Calculated properties

## ZrAgZnC2 (I-4m2, No. 119), (001) plane strained biaxially by -0.8%
DFT (r2SCAN) results
N(E) within ~0.2 eV of EF: 0.407 states/eV per atom
energy difference ΔE with respect to the unstrained lattice: 1.522 meV atom⁻¹
⟨σ∥⟩ (tension positive): -1.641 GPa

## Ru4SiPd (P-6m2, No. 187)
DFT (PBEsol) results
calculated bandgap: 0.00 eV

## InGa5SbAs5 (P3m1, No. 156)
DFT (PBEsol) results
cell volume per atom: 24.6 Å³/atom

## indium oxychloride, nanosheet, -1.2% in-plane biaxial strain
optB88-vdW results
lowest zone-centre optic mode frequency (negative when imaginary): 64.01 cm^-1

## Ca2LaCP (P4mm, No. 99)
WC results
cell volume per atom: 24.6 Å³/atom

## Cs4MnNi3F12 (R-3m, No. 166)
DFT (PBE) results
cell volume per atom: 17.2 Å³/atom

## ε-indium monoselenide
revPBE+D3 results
remark: doubtful: the gap is so narrow that the bands may be crossed or inverted
calculated direct band gap: 0.101 eV
measured: band gap = 1.31 eV (4 K, near-band-edge photoluminescence peak)

## Ga5InAs6 (P3m1, No. 156)
DFT (PBEsol) results
cell volume per atom: 23.6 Å³/atom

## SnSi7C8 (P3m1, No. 156), (0001) plane strained biaxially by +1.2%
GFN1-xTB (tight binding) results
hole eff. mass (directional harmonic avg.): 1.429 m₀
energy difference ΔE with respect to the unstrained lattice: 4.976 meV atom⁻¹
⟨σ∥⟩ (tension positive): 5.646 GPa

## Ba2Sn2Se3Te3 (Cm)
MACE-MPA-0 (machine-learned potential) results
remark: doubtful: it relaxed to a cell whose proportions differ from the given one's by over 8%
formation energy: -0.84 eV per atom

## AgSn (P-6m2)
DFT (r2SCAN) results
N(E) within ~0.2 eV of EF: 0.333 states/eV per atom
average Fermi velocity: 12.81 10⁵ m/s

## VMo4Si10 (I4/mmm, No. 139), under uniaxial strain of +1.6% in the [001] direction
PET-OMAD-S (machine-learned potential) results
energy difference ΔE with respect to the unstrained lattice: 4.297 meV atom⁻¹
uniaxial stress (tension positive): 6.410 GPa